Computed values

With HSE06, we obtain for Cs₄B₆Bi₃Sb₈ in F23 a computed VBM–CBM gap of 0.97 eV.

Calculations on T2-MgAl2C2 in P-3m1 with r2SCANh yield a computed VBM–CBM gap of 2.64 eV.

Calculations on Zn₅Ga₃Al₃ in R3m with r2SCAN yield a computed VBM–CBM gap of 0.00 eV.

Calculations on Be₂Hf₇O₁₆ in Fm3̄m with HSE06 yield a computed VBM–CBM gap of 3.88 eV.

With r2SCAN+rVV10, we obtain for GaSi3Se in P-3m1 a computed VBM–CBM gap of 0.87 eV.

With r2SCAN, we obtain for Hf₅Ta₇C₈ in R3m a computed VBM–CBM gap of 0.00 eV.

Calculations on CaOs₃PtSb₁₂ in R3̄ with HSE06 yield a computed VBM–CBM gap of 0.43 eV.

With G0W0 with spin-orbit coupling, we obtain for ordered In₀.₅Al₀.₅P in I4̄2d a computed VBM–CBM gap of 2.55 eV. In experiments on In0.5Al0.5P (zincblende random alloy, F-43m), the smallest direct gap is 2.6 eV (film, low-temperature optical absorption).

With r2SCAN, we obtain for La2NiP2 in P63/mmc a computed VBM–CBM gap of 0.00 eV.

With r2SCAN+rVV10, we obtain for L21 Cu₂ZrIn a computed VBM–CBM gap of 0.00 eV.

With DD-RSH-CAM with spin-orbit coupling, we obtain for InAlSb2 in I-42d a computed VBM–CBM gap of 1.20 eV.

Calculations on VSe in P6₃/mmc with HSE06 yield a computed VBM–CBM gap of 2.69 eV.

With DD-r2SCANH with spin-orbit coupling, we obtain for BeMoO4 in I-4 a computed VBM–CBM gap of 7.89 eV.

With GW (G0W0 from r2SCAN), we obtain for sinoite (Si₂ON₂) a computed VBM–CBM gap of 7.63 eV.

With r2SCAN, we obtain for W₂Mn₃Os in P6₃/mmc a computed VBM–CBM gap of 0.00 eV.

With DD-r2SCANH with spin-orbit coupling, we obtain for CsIO₃ in Pmn2₁ a computed VBM–CBM gap of 5.53 eV. As measured, CsIO3 (R3m) has a band gap of 4.2 eV (powder).